When olivine cadmium orthogermanate is calculated with SCAN, the cell parameter a is 11.172 angstrom, the lattice parameter b is 6.585 angstrom and the lattice parameter c is 5.217 angstrom. When Cd2GeO4 (Pnma) is measured, a = 11.12, b = 6.57, c = 5.19 Å (diffraction, on the paper's own axes). When orthorhombic strontium indate (space group Pnma) is calculated with rev-vdW-DF2, the cell parameter a is 9.876 angstrom, the lattice parameter b is 3.298 angstrom and the lattice parameter c is 11.562 angstrom. Experimentally, it has a = 9.809, b = 3.265, c = 11.449 Å (diffraction, on the paper's own axes). When cubic nickel orthosilicate (space group Fd-3m) is calculated with DFT (r2SCAN), the cell parameter a is 8.042 angstrom. When it is measured, a = 8.045 Å (293 K, diffraction). When o-Fe7C3 (space group Pnma) is calculated with revPBE+D3, the cell parameter a is 4.458 angstrom, the lattice parameter b is 6.786 angstrom and the lattice parameter c is 11.624 angstrom. Measurements on it find a = 4.537, b = 6.892, c = 11.913 Å (diffraction, on the paper's own axes). When OsGe2 (space group C2/m) is calculated with LAK, the cell parameter a is 9.084 angstrom, the lattice parameter b is 3.141 angstrom, the lattice parameter c is 7.781 angstrom and the lattice angle β is 119.21 deg. We ran revTPSS on tetragonal lanthanum oxytelluride (space group I4/mmm) and found that its cell parameter a is 4.124 angstrom and its lattice parameter c is 13.035 angstrom. In the lab, it shows a = 4.123, c = 13.096 Å (diffraction). When Dy-211 (BaDy2CuO5) is calculated with revPBE, the cell parameter a is 12.318 angstrom, the lattice parameter b is 5.736 angstrom and the lattice parameter c is 7.317 angstrom. In experiments on it, a = 12.206, b = 5.673, c = 7.136 Å (diffraction, on the paper's own axes). We ran BEEF-vdW on orthorhombic KV4O10 (space group Cmcm) and found that its cell parameter a is 3.665 angstrom, its lattice parameter b is 11.498 angstrom and its lattice parameter c is 20.443 angstrom. As measured, it has a = 3.678, b = 11.612, c = 18.633 Å (diffraction, on the paper's own axes). When delafossite CuAlO2 (space group R-3m) is calculated with B3LYP, the cell parameter a is 2.882 angstrom and the lattice parameter c is 17.031 angstrom. As measured, CuAlO2 (R-3m) has a = 2.864, c = 16.95 Å (rhombohedral). When kesterite-type copper zinc germanium selenide is calculated with SCAN, the cell parameter a is 5.586 angstrom and the lattice parameter c is 11.090 angstrom. In experiments on it, a = 5.61 Å (X-ray diffraction). We ran SCAN on monoclinic Li2In2SiSe6 (space group Cc) and found that its cell parameter a is 12.739 angstrom, its lattice parameter b is 7.429 angstrom, its lattice parameter c is 12.681 angstrom and its lattice angle β is 109.75 deg. Experimentally, it has a = 12.621, b = 7.379, c = 12.58 Å (single crystal, 296 K, single-crystal diffraction, on the paper's own axes). When CuSO4 (space group Pnma) is calculated with AM05, the cell parameter a is 8.350 angstrom, the lattice parameter b is 6.733 angstrom and the lattice parameter c is 4.988 angstrom. When it is measured, a = 8.396, b = 6.676, c = 4.827 Å (100 K, diffraction, on the paper's own axes). When scheelite-type sodium periodate is calculated with DFT (r2SCAN), the cell parameter a is 5.316 angstrom and the lattice parameter c is 11.837 angstrom. Measurements on it find a = 5.33, c = 11.95 Å (H0_4 type). When orthorhombic strontium hydride is calculated with SCAN, the cell parameter a is 6.298 angstrom, the lattice parameter b is 3.813 angstrom and the lattice parameter c is 7.267 angstrom. Experimentally, it has a = 6.382, b = 3.874, c = 7.322 Å (powder X-ray diffraction, on the paper's own axes). When rock-salt silver chloride (space group Fm-3m) is calculated with PBE+D3, the cell parameter a is 5.511 angstrom. Experiment gives it a = 5.549 Å (chlorargyrite, rock salt, 299 K, X-ray diffraction). We ran DFT (PBEsol) on monoclinic LuCd4O(BO3)3 (space group Cm) and found that its cell parameter a is 7.893 angstrom, its lattice parameter b is 15.670 angstrom, its lattice parameter c is 3.440 angstrom and its lattice angle β is 99.56 deg.